According to PET-OMat-S (machine-learned potential), a bromine dopant on a chlorine site (Br_{Cl}) in HCdOCl (space group No. 186) (1 in 8) has a ΔE_sub of 0.5 eV.
According to PBE, the (100) surface of rutile TiO2 (space group P42/mnm) (4.6 Å film) has an E_vac − E_VBM of 8.0 eV. Experimentally, TiO2 (P42/mnm) has an ionisation energy of 7.67 eV (single crystal, (110) face, UPS work function plus XPS valence-band edge).
According to PET-OMat-S (machine-learned potential), a gallium dopant on a cadmium site (Ga_{Cd}) in L12 Pt₃Cd (1 in 8) has a ΔE_sub of -0.9 eV.
At the r2SCAN level, a titanium dopant on an indium site (Ti_{In}) (site 1 of 4) in In₆N₅As (space group No. 146) (8.33% Ti) shows a computed largest eigenvalue gap in the neighborhood of the Fermi level of 0.253 eV and a computed HOMO-LUMO energy gap ΔEHL of 0.000 eV.
At the LDA level, the (11-20) surface of GaAlNAs (space group P3m1) (5.3 Å film) (remark: doubtful: it includes the strain energy of another functional's geometry) shows a surface formation energy of 0.6 J m-2.
According to rev-vdW-DF2, NbWMoS₆ (space group No. 8) has a mean density of states in a window of roughly ±0.2 eV centred on EF of 0.337 states/eV per atom.
At the LDA level, a sheet of WSSe (space group P-3m1) (4 layers) shows a hole effective mass (harmonic mean over directions) of 0.713 mₑ.
At the PBE level, Zr₂Ta₃(0001) surface (space group No. 166) (9.8 Å film) shows a work function Φ of 3.0 eV.
At the PBE level, a neutral interstitial boron atom (Bᵢ) in InAl₄ (space group No. 139) (25-atom cell) (remark: doubtful: the k-mesh, or the interpolation on it, may be too coarse) shows a mean density of states in a window of roughly ±0.4 eV centred on EF of 0.421 states/eV per atom.
At the LDA level, In₃Ga₃AlBN₈ (space group No. 8) (remark: doubtful: it includes the strain energy of another functional's geometry) shows a formation energy per atom of -0.5 eV per atom.
At the PBE+D3(BJ) level, beta-Si₃N₄(0001) surface (7.3 Å film) shows a computed energy gap of 1.9 eV. In the lab, bulk Si3N4 (amorphous) shows a band gap of 5.0 eV (298 K).
At the PBE level, P substituting for N (next to 3 Al and 1 Ta) in Al3Ta3N8 (space group R-3m) (1 in 16) shows a ΔE_sub of 3.1 eV.
According to r2SCAN, Na₂ZnSiO₄ (space group No. 7) has a formation energy per atom of -2.4 eV per atom.
According to PBE, Ba₂SrHf₂TiO₉ (space group No. 65) (remark: doubtful: the cell and its end members may not have kept one structure) has an energy of mixing ΔE_mix (reference states: Ba₂SrTi₃O₉ and Ba₂SrHf₃O₉, both in space group Cmmm) of 5.453 meV per atom.
According to PBEsol, Ta₂Nb₂CN₃(010) surface (space group No. 12) (7.5 Å film) has a ⟨dNN⟩ of 2.089 angstrom, a slab thickness between the outermost nuclei of 6.007 angstrom and a shortest interatomic distance of 1.998 angstrom.
At the PET-OMat-S (machine-learned potential) level, a neutral vacancy on the carbon sublattice (V_{C}) in LaNi₂B₂C (space group No. 139) (30-atom cell, from the pure elements) shows a formation energy of 1.0 eV.
According to MACE-MPA-0+D3(BJ) (machine-learned potential), SnSi3C4 (space group P-43m) has a B0 of 184 GPa.
According to HSE06@PBE, rocksalt AgCl (space group No. 225) has a computed energy gap of 2.4 eV. When AgCl (Fm-3m) is measured, the band gap is 3.25 eV (0 K, indirect).
At the PBEsol level, ZrTaC₂(112̄0) surface (space group No. 166) (4.8 Å film) shows a ⟨dNN⟩ of 2.178 angstrom, a slab thickness between the outermost nuclei of 3.180 angstrom and a shortest interatomic distance of 2.140 angstrom.
According to PBE, BaPbTi₂O₆ (space group No. 160) has a maximum zone-centre vibrational frequency of the computational cell of 759.9 cm-1.
According to r2SCAN, a cadmium dopant on a gallium site (Cd_{Ga}) in SrGaAl₂As (space group No. 156) (1 in 6) (remark: doubtful: two programs disagree under PBEsol) has a ΔE_sub of 1.3 eV.
At the PBE level, TiPdGe(101̄0) surface (space group No. 189) (15.4 Å film) shows a mean density of states in a window of roughly ±0.2 eV centred on EF of 0.768 states/eV per atom.
At the HSE06@PBE level, a lead dopant on a sodium site (Pb_{Na}) in NaLuO₂ (space group No. 141) (1 in 8) shows a computed largest eigenvalue gap in the neighborhood of the Fermi level of 2.472 eV, a computed HOMO-LUMO energy gap ΔEHL of 1.177 eV, a total spin magnetic moment of the cell of 1 μB and a largest on-site spin moment of 0.170 μB.
At the HSE06@PBE level, KYS₂(112̄0) surface (space group No. 166) (6.1 Å film) shows a computed minimum direct band gap of 3.045 eV.